formula  symmetry  system  method  calculated smallest direct gap [eV]  measured
ordered W0.5Mo0.5Te2  #8  freestanding sheet, 1-layer  HSE06@PBE  1.546  -
Li2AgCl3  Immm  (010) surface, 5.2 Å film  PW91  3.257  -
Sr2ZrTiO6  I4/m  (100) surface, 8.5 Å film  r2SCAN  3.360  -
ordered W0.5Mo0.5S2  #8  freestanding sheet, number of layers: 2  LDA  1.716  bulk W0.5Mo0.5S2 (alloy, P63/mmc): smallest direct gap 1.92 eV (80 K, reflectance)
LaSO  #64  (1 1 0) surface plane, film 10.7 angstroms in thickness  HSE06@PBE  3.003  -
GaSb  -  (1 1 0) surface plane, film 4.3 angstroms in thickness  HSE06@PBE  1.853  bulk GaSb (sphalerite, F-43m): band gap 0.72 eV
HfO2  P42/nmc  (100) surface, 7.1 Å film  LAK  4.384  bulk HfO2 (phase not stated): smallest direct gap 5.9 eV
2H-ZnSe  -  -  HSE06@PBE  2.431  band gap 2.83 eV (wurtzite, 300 K, direct)
wurtzite BN  -  (11-20) surface plane, film 7.6 angstroms in thickness  PBEsol  4.154  BN (hexagonal (layered), P63/mmc): smallest direct gap 6.42 eV (film, 300 K, photocurrent excitation spectroscopy)
Al4P2AsSb  #160  (11-20) surface plane, film 8.1 angstroms in thickness  HSE06  1.899  -
SnHgSe2  Cm  -  r²SCAN+D3(BJ)  0.644  -
TeSe  #5  (1 0 0) surface plane, film 16.5 angstroms in thickness  PBEsol  0.719  bulk Se0.5Te0.5 (alloy, P3121): optical gap 0.75 eV (approximate, nominal composition, optical absorption)